{"compound": "Ag2ZnSiS4", "space_group": "Pc", "system": "Se substituting for S (site 2 of 4), 1 in 16", "method": "DFT (LDA)", "calculated widest gap in the density of states around EF [eV]": 1.390, "calculated E_gap (HOMO-LUMO) [eV]": 1.390, "experiment": "undoped Ag2ZnSiS4 (Pc): optical gap = 3.28 eV (at an unstated temperature, by diffuse reflectance spectroscopy)"}